Simulation summary

ZnMoO4 (space group P2/c), Br substituting for O (2-fold site), 1 in 16
functional: GW (G0W0@r2SCAN)
theoretical maximum gap around the Fermi energy: 2.575 eV
theoretical energy of the lowest unoccupied state relative to the highest occupied state: 2.575 eV
expt.: undoped ZnMoO4 (P2/c): band gap = 3.17 eV (powder, diffuse reflectance)

Au4 Ca3 (space group R3̄), Ag_Au defect (site 1 of 3), 1 in 16
functional: r2SCAN+SOC
remark: doubtful: it includes the strain energy of another functional's geometry
energy of substitution: 0.9 eV

Au5AgZn4 (space group P4/mmm), (110) surface, 4.3 Å film
functional: PBEsol
surface energy: 1.0 J m-2

In4Al3GaS6Se2, sheet
functional: PBEsol
remark: doubtful
IP: 6.3 eV

FrPbCO3F (space group P-6m2), (11-20) surface, 13.5 Å film
functional: PBEsol
IP: 5.5 eV

Cd1 Se2 Sn1 (space group P1̄), v_Sn⁰ defect (site 1 of 2), 24-atom cell
functional: B3LYP
theoretical maximum gap around the Fermi energy: 0.594 eV
theoretical energy of the lowest unoccupied state relative to the highest occupied state: 0.594 eV

Ge1 In2 S1 Te2 (space group I4mm), (110)-oriented surface, 5.9 Å film
functional: LDA
remark: doubtful: it includes the strain energy of another functional's geometry
surface energy: 0.3 J m-2

double perovskite strontium yttrium tantalate, (010)-oriented surface, 8.8 Å film
functional: PBEsol
CBM depth below vacuum: 2.1 eV

Ag1 Hf1 In1 Pd1 (space group F4̄3m), Si_In defect, 1 in 8
functional: r2SCAN
DOS near EF (about ±0.4 eV): 0.341 states/eV per atom

Sc5ZrRh6 (space group C2/m), Ag substituting for Rh (next to 6 Sc and 2 Zr), 1 in 18
functional: HSE06
DOS near EF (about ±0.4 eV): 0.397 states/eV per atom

Ta6VC7 (space group R-3m)
functional: WC
DOS near EF (about ±0.4 eV): 0.356 states/eV per atom

copper(II) aluminate spinel, Fe_Cu defect, 1 in 4
functional: r2SCAN
DOS near EF (about ±0.4 eV): 0.275 states/eV per atom
electron spin polarization in an energy window around EF: -93.93 %
total magnetization of the cell: 7 Bohr magnetons
largest atomic spin magnetic moment: 3.890 Bohr magnetons

Mn1 Ni1 Sn1 (space group F4̄3m), (110)-oriented surface, 4.1 Å film
functional: PBEsol+SOC
DOS near EF (about ±0.2 eV): 0.882 states/eV per atom
largest atomic spin magnetic moment: 3.806 Bohr magnetons
max. abs. orbital moment on a single atom: 0.018 Bohr magnetons

Ge1 Pt4 Si3 Ti4 (space group I4̄2m), Pt_Ti⁰ defect (site 2 of 2), 24-atom cell, from the pure elements
functional: PBEsol
remark: doubtful: it includes the strain energy of another functional's geometry
E_f: 4.2 eV

Cu1 Pt9 Sn2 (space group P4/mmm), Ag_Pt defect (site 4 of 4), 1 in 18
functional: r2SCAN
DOS near EF (about ±0.4 eV): 0.661 states/eV per atom

MgCd5SeTe5 (space group Pm), As substituting for Te (site 1 of 5), 1 in 10
functional: r2SCAN+D4+SOC
remark: doubtful: it includes the strain energy of another functional's geometry
energy of substitution: 1.5 eV

Cs3 O4 Re1 (space group Imm2)
functional: HSE06
ΔHf: -1.6 eV per atom

Cd1 Hg6 Mg1 Se8 (space group Amm2), v_Se⁰ defect (next to 1 Cd and 3 Hg), 32-atom cell, from the pure elements
functional: PBEsol
E_f: 1.7 eV

Al1 Pd6 Sn2 (space group P6̄2m)
functional: PBEsol
V/N: 16 Å^3/atom

Hf2 Ni4 Si4 Zr1 (space group Immm)
functional: r2SCAN
elastic Debye temperature θD: 516.7 K

Ta3Mo2 (space group I4/mmm), (110) surface, 4.5 Å film
functional: r2SCAN
average nearest-neighbor distance ⟨dNN⟩: 2.604 Å
slab thickness between the outermost nuclei: 2.166 Å
minimum distance between any two atoms: 2.592 Å

Ba1 Cl1 N3 (space group P2₁/m)
functional: PBEsol
remark: doubtful
mh* (harmonic average over directions): 7.163 mₑ

Cu3 Ga2 Mg1 (space group P6₃/mmc), (101̄0)-oriented surface, 10.8 Å film
functional: r2SCAN+rVV10
remark: doubtful: it includes the strain energy of another functional's geometry
surface energy: 1.6 J m-2

Ge7 Si4 Sn1 (space group Pm), v_Ge⁰ defect (site 2 of 7), 24-atom cell, from the pure elements
functional: PBEsol
remark: doubtful: a label or description may not fit the structure that was computed
E_f: 2.2 eV

Co1 Fe1 Mn2 (space group R3m)
functional: PBEsol
DOS near EF (about ±0.2 eV): 1.492 states/eV per atom
avg. Fermi velocity vF: 2.598 10⁵ m/s
electron spin polarization in an energy window around EF: 3.68 %
largest atomic spin magnetic moment: 0.905 Bohr magnetons

Ge3 La2 Rh4 Sc1 (space group C222), As_Ge defect (5-fold site), 1 in 9
functional: optB88-vdW
remark: doubtful: it includes the strain energy of another functional's geometry
energy of substitution: -0.2 eV

Cd4 Mg2 Se5 Te1 (space group Cm)
functional: PBEsol
conduction-band effective mass: 0.09 mₑ

zirconium(III) nitride (ZrN) (space group P6̄2m)
functional: MS0
V/N: 13 Å^3/atom
expt.: ZrN (Fm-3m): volume = 11.99 Å³/atom (diffraction)

Lu1 Sn2 (space group Cmcm), (001)-oriented surface, 4.3 Å film
functional: HSE06
theoretical bandgap: 0.0 eV

Cu2 Mg1 Se4 Si1 (space group Pmn2₁), S_Se defect (site 1 of 3), 1 in 16
functional: MACE-MPA-0 (machine-learned potential)
energy of substitution: -0.3 eV

C2 Cr4 Ge1 La2 Si3 (space group I4mm)
functional: PBEsol
theoretical bandgap: 0.0 eV

Au4 Cu2 Zn3 (space group C2/m)
functional: BEEF-vdW
remark: doubtful: it includes the strain energy of another functional's geometry
ΔHf: -0.1 eV per atom